First-principles data

Experimentally, SnTe (rock salt, Fm-3m) has a band gap of 0.18 eV.
Task: estimate the rVV10 result for SnTe in I4/mmm.
Answer: calculated electronic band gap 0.00 eV